First-principles data

When CuPbF<sub>4</sub> (#15) is calculated with r2SCAN+rVV10, the maximum local magnetic moment is 0.76 μB, the spontaneous magnetization is 0.00 T and the min(E<sub>non</sub>-FM) − E<sub>FM</sub> is -2 meV per magnetic atom.

We ran DFT-r2SCAN on Fe<sub>3</sub>NaK<sub>2</sub>Se<sub>4</sub> (#5) and found that its maximum local magnetic moment is 3.25 μB, its spontaneous magnetization is 0.00 T and its min(E<sub>non</sub>-FM) − E<sub>FM</sub> is -20.5 meV per magnetic atom.

As measured, KClO4 (Pnma) has a band gap of 6.0 eV (approximate value). We ran DFT-HSE06 on high-temperature cubic potassium chlorate(VII) and found that its calculated band gap E<sub>g</sub> is 7.14 eV.

We ran DFT-r2SCAN on MoMnCa<sub>2</sub>O<sub>6</sub> (#146) and found that its ρ<sub>calc</sub> is 4.52 g cm⁻³ and its E<sub>coh</sub> is 5.67 eV atom⁻¹.

We ran optB86b-vdW on K<sub>2</sub>PdBr<sub>4</sub> (potassium tetrabromopalladate) (#123) and found that its magnetization M is 0.00 μB per atom.

When NbTi<sub>2</sub>B<sub>6</sub> (#191) is calculated with DFT-PBE, the magnetization M is 0.00 μB per atom.

We ran DFT-r2SCAN on NeK3Sb (Pm-3m) and found that its calculated minimum vertical gap between the valence and conduction bands is 0.38 eV.

When RhCuS<sub>2</sub> (#156) is calculated with DFT-r2SCAN, the ρ<sub>calc</sub> is 5.92 g cm⁻³, the E<sub>hull</sub> (compound itself excluded from the hull) is 96 meV per atom and the E<sub>coh</sub> is 4.22 eV atom⁻¹.

When CrPrGe<sub>3</sub> (#194) is calculated with DFT-r2SCAN (remark: 4f moments left out), the maximum local magnetic moment is 2.75 μB, the spontaneous magnetization is 0.00 T, the magnitude of the spin polarisation P at the Fermi energy is 0.0 % and the min(E<sub>non</sub>-FM) − E<sub>FM</sub> is -62 meV per magnetic atom.

We ran r2SCAN+rVV10 on CuBa<sub>2</sub>O<sub>2</sub>I<sub>2</sub> (#11) and found that its formation enthalpy is -1.96 eV atom⁻¹.

When Sb2O3 (Fd-3m) is measured, the volume is 17.34 Å³/atom (diffraction). We ran r2SCAN+D4 on Sb2O3 (Fd-3m) and found that its average volume per atom is 17.3 A^3/atom.

We ran DFT-PBEsol on LiPd2 (Fd-3m) and found that its formation enthalpy is -0.18 eV atom⁻¹.

We ran DFT-r2SCAN on WHf<sub>2</sub>O<sub>6</sub> (#65) and found that its ρ<sub>calc</sub> is 9.64 g cm⁻³, its E<sub>coh</sub> is 7.28 eV atom⁻¹ and its N(E<sub>F</sub>) is 0.053 per eV per atom.

When Ni<sub>2</sub>NbMg<sub>2</sub>As<sub>3</sub> (#44) is calculated with DFT-r2SCAN, the average volume per atom is 16.6 A^3/atom.

When Co<sub>3</sub>LiC (#221) is calculated with DFT-r2SCAN, the formation enthalpy is 0.14 eV atom⁻¹.

We ran r2SCAN+rVV10 on TiSe<sub>2</sub>O<sub>6</sub> (#147) and found that its ρ<sub>calc</sub> is 4.01 g cm⁻³, its E<sub>hull</sub> (compound itself excluded from the hull) is 46 meV per atom and its E<sub>coh</sub> is 4.68 eV atom⁻¹.